First-principles data

hybrid DFT (HSE06) predicts that KLaTi2O6 [Imm2] has a computed widest gap in the density of states around EF of 3.485 eV and a computed energy gap between occupied and unoccupied states of 3.485 eV.
SCAN+rVV10 predicts that a Ge atom occupying a C lattice site (GeC) in CsPbCO3F [P-6m2] (1 in 6) (remark: doubtful: the cell's symmetry or starting geometry may have kept it from a lower structure) has a computed widest gap in the density of states around EF of 3.857 eV and a computed energy gap between occupied and unoccupied states of 3.857 eV. Measurements on undoped CsPbCO3F (P-6m2) find a band gap of 4.1 eV (experimental value quoted from Tran et al. 2014).
r2SCAN0 predicts that a neutral In-on-Y antisite defect (InY) in YSc2In3N6 [P4mm] (48-atom cell) has a computed widest gap in the density of states around EF of 2.528 eV and a computed energy gap between occupied and unoccupied states of 2.528 eV.
hybrid DFT (HSE06) predicts that a Cl atom occupying an O lattice site (ClO) in Cu2CdO4 [I41/a] (1 in 16) has a computed widest gap in the density of states around EF of 1.403 eV and a computed energy gap between occupied and unoccupied states of 0.000 eV.